First-principles data

When CdHg2Zn3O6 [Cm] (+3% biaxial strain in the (100) plane, other dimensions held) is calculated with GGA-PBEsol, the ΔE vs. the undeformed cell is 15.59 meV atom⁻¹ and the ⟨σ_∥⟩ (tension positive) is 5.840 GPa.
When simple cubic Ge [Pm-3m] is calculated with GGA-PBEsol, the DOS at the Fermi level is 0.474 states/eV per atom, the VRH shear modulus G is 24.02 GPa, the E_Hill is 65.39 GPa, the single-crystal elastic constant C11 is 176.4 GPa, the single-crystal elastic constant C12 is 29.60 GPa and the single-crystal elastic constant C44 is 8.71 GPa. When Ge (Fd-3m) is measured, the shear modulus is 53.82 GPa (298 K, quasi-isotropic) and the Young's modulus is 131.6 GPa (isotropic aggregate from single-crystal elastic data).
When Re1 W3 [Immm] (uniaxially strained by -0.8% along [010]) is calculated with r²SCAN, the density of states within about 0.2 eV of the Fermi energy is 0.578 states/eV per atom, the ⟨v_F⟩ is 6.504 10⁵ m/s, the ΔE vs. the undeformed cell is 1.402 meV atom⁻¹ and the σ_uniaxial (tensile > 0) is -3.407 GPa.
We ran GGA-PBE on Hg2ZnTe3 [C2] (remark: without LO-TO splitting) and found that its highest-frequency Γ mode without LO–TO splitting is 182 1/cm.
We ran rev-vdW-DF2 on MoSn3S8 [R-3m] (-2.4% biaxial strain in the (11-20) plane) (remark: doubtful: differences from other cells or methods may come from unequal k-meshes, smearings or other settings) and found that its density of states within about 0.4 eV of the Fermi energy is 0.432 states/eV per atom, its spin polarization ratio near the Fermi energy is 21.81 % and its largest local spin magnetic moment μ_spin is 0.879 μ_B.
When body-centered tetragonal Sn [I4/mmm] is calculated with GFN1-xTB (tight binding) (remark: doubtful: it relaxed to a cell whose proportions differ from the given one's by over 8%), the cell volume per atom is 20.1 A^3/atom. When it is measured, the volume is 29.51 Å³/atom (diffraction).
We ran GFN1-xTB (tight binding) on α-Si3N4 [P31c] (+2.4% (10-10) biaxial strain) and found that its conduction-band effective mass is 0.97 m₀. As measured, Si3N4 (amorphous) has an electron mass of 0.5 m_e (film, approximate value).
When C1 N2 Nb1 V2 [Pm] is calculated with GGA-PBEsol, the V-site bond distance averaged over the first neighbor shell is 2.002 Å.
We ran GGA-PBEsol on Al3 Gd1 Li1 [I4mm] and found that its largest local spin magnetic moment μ_spin is 6.837 μ_B.
We ran LDA on Pt2 Se6 Zr1 [P-3m1] (remark: doubtful: it includes the strain energy of another functional's geometry) and found that its ΔH_f is -0.71 eV per atom.
We ran GGA-PBEsol on As1 Cl1 Cu2 [P3m1] (-1% (0001) biaxial strain) and found that its lattice parameter a is 3.287 Å, its lattice constant c is 6.988 Å, its ρ is 6.029 g/cm3, its average distance from each atom to its closest neighbor is 2.348 Å, its smallest first-neighbour distance of chlorine is 2.237 Å and its maximum first-shell bond length around chlorine is 2.463 Å.
When Ba1 F6 Sn1 [R-3] (+0.75% (0001) biaxial strain) is calculated with GGA-PBE (remark: doubtful), the directionally averaged hole effective mass (harmonic mean) is 4.635 m₀.
We ran MACE-MPA-0 (machine-learned potential) on Al1 Mg14 Sb1 [P-6m2] and found that its cell volume per atom is 22.5 A^3/atom.
When Au2PdSn [P-6m2] is calculated with LDA (remark: doubtful), the ⟨v_F⟩ is 7.088 10⁵ m/s.
When C11b NbSi2 (+1% (001) biaxial strain) is calculated with r²SCAN, the density of states within about 0.2 eV of the Fermi energy is 0.298 states/eV per atom, the ⟨v_F⟩ is 7.165 10⁵ m/s, the ΔE vs. the undeformed cell is 2.947 meV atom⁻¹ and the ⟨σ_∥⟩ (tension positive) is 3.441 GPa.
When SrBaTi2O6 [P4/mmm] (+1% biaxial strain in the (001) plane) is calculated with rigid-ion Morse (force field), the ΔE vs. the undeformed cell is 1.761 meV atom⁻¹ and the ⟨σ_∥⟩ (tension positive) is 2.228 GPa.